Re₂AgGa (P4/mmm, No. 123), at 4 GPa by DFT-r2SCAN → V/N 14.7 A^3/atom
BiCu₃S₃ (R-3, No. 148) by MACE-MPA-0 (machine-learned potential) → C44 15.47 GPa, Poisson's ratio νH in the Hill approximation 0.348, polycrystalline longitudinal elastic wave velocity vl 3.413 km/s, transverse sound velocity vt of the polycrystalline aggregate 1.647 km/s, Debye temperature derived from elastic moduli 205.9 K
WO₃ (tungstia) (P4/nmm, No. 129), +4.5% shear strain between [001] and [110] by PET-OMat-S (machine-learned potential) → strain-induced change in total energy 6.718 meV per atom, τ 3.124 GPa
YNi₂B₂ (C2/c, No. 15) by DFT-PBE → largest local magnetic moment (spin contribution) 0.000 μ_B
CsGdZnTe₃ (P2₁/m, No. 11) by PBE+U → V/N 38.3 A^3/atom [measured: CsGdZnTe3 (Cmcm): volume 35.98 Å³/atom (153 K, diffraction)]
Al₂Ag₃In₃ (P-6m2, No. 187) by BLYP (remark: doubtful: it relaxed to a cell whose proportions differ from the given one's by over 8%) → V/N 24.3 A^3/atom
ordered KCl₀.₂Br₀.₈ (I4/mmm, No. 139) by PBEsol+D3 → C13 4.48 GPa, C33 38.34 GPa, C44 4.85 GPa, Poisson's ratio νH in the Hill approximation 0.277, polycrystalline longitudinal elastic wave velocity vl 3.152 km/s, transverse sound velocity vt of the polycrystalline aggregate 1.751 km/s
α-plumbic oxide (Pbcn, No. 60) by optB88-vdW (remark: doubtful: it relaxed to a cell whose proportions differ from the given one's by over 8%) → Hill-averaged shear modulus GH 27.49 GPa, isotropic Young's modulus in the Voigt–Reuss–Hill (VRH) scheme 74.13 GPa, Poisson's ratio νH in the Hill approximation 0.348, polycrystalline longitudinal elastic wave velocity vl 3.539 km/s, transverse sound velocity vt of the polycrystalline aggregate 1.708 km/s, Debye temperature derived from elastic moduli 236.9 K
AgCuAl2 (P4mm), -3% uniaxial strain along [100] by DFT-PBEsol → V/N 14.7 A^3/atom
FeNiO2 (C2/m), -1% biaxial strain in the (100) plane by revPBE → magnetization M 0.00 Bohr magnetons per atom
Ge₂ZrSiO₆ (Pmm2, No. 25) by mBJ → hole effective mass mh* harmonically averaged over directions 0.713 mₑ
σ-Ni2P2O7 (P21/c), +2% biaxial strain in the (001) plane, other dimensions held by DFT-PBEsol (remark: not the ground state) → magnetization M 0.36 Bohr magnetons per atom